Calculated properties

Q: What does r2SCAN+rVV10 give for Rb6AgCl5 (C2/m)?
A: The effective mass of electrons at an angle of 11° to [101] is 0.94 m0, the effective mass of electrons at an angle of 11° to [10−1] is 1.3 m0 and the electron effective mass along [010] is 1.3 m0.

Task: estimate the r2SCAN meta-GGA result for orthorhombic Mg3In2Sn3 (Immm, no. 71).
Answer: Fermi-level density of states g(EF) in the presence of SOC 0.38 per eV per atom

Task: estimate the r2SCAN meta-GGA result for tetragonal FeNi3 (I4/mmm, no. 139).
Answer: iron site moment 3.12 μ_B
In experiments on FeNi3 (Pm-3m), the ordered moment is 2.75 μB (for Fe, neutron diffraction).

Q: What does r2SCAN meta-GGA give for trigonal SrSnWO6 (P-31c, no. 163)?
A: The mean Bader effective charge QB of Sr is 1.72 e, the mean Bader effective charge QB of Sn is 2.59 e, the mean Bader effective charge QB of W is 3.15 e and the mean Bader effective charge QB of O is -1.24 e.

Task: estimate the r2SCAN meta-GGA result for hexagonal Mg2AgAl3 (P6_3/mmc, no. 194).
Answer: principal component of the electric field gradient at the aluminum site 0.48 ×10²¹ V/m², asymmetry parameter of the electric field gradient at Al 0.78, magnitude of e²qQ/h at the Al site 1.70 MHz and highest zero-field quadrupole resonance frequency of the Al nuclei 0.466 MHz

Task: estimate the r2SCAN meta-GGA result for orthorhombic RbVO3 (Pbcm, no. 57).
Answer: 4p orbital population per Rb atom (occupied states) 6.0, occupied Rb 4p band center relative to the valence band maximum -8.25 eV, 3d orbital population per V atom (occupied states) 3.0, occupied V 3d band center relative to the valence band maximum -2.73 eV, 2p orbital population per O atom (occupied states) 4.8 and occupied O 2p band center relative to the valence band maximum -1.74 eV

Q: What does r2SCAN meta-GGA give for rhombohedral ordered Hf0.75Zr0.25Co (R-3m, no. 166)?
A: The stiffness coefficient c11 is 253 GPa, the stiffness coefficient c12 is 92.4 GPa, the stiffness coefficient c13 is 95.2 GPa, the stiffness coefficient c33 is 250 GPa, the stiffness coefficient c44 is 82.5 GPa and the stiffness coefficient c14 is 3.2 GPa.

Q: What does r2SCAN meta-GGA give for orthorhombic Ba3O2F (Immm, no. 71)?
A: The partial DOS of Ba 5d states at EF per eV and Ba atom is 0.48, the partial DOS of O 2p states at EF per eV and O atom is 0.022 and the partial DOS of F 2p states at EF per eV and F atom is 0.013.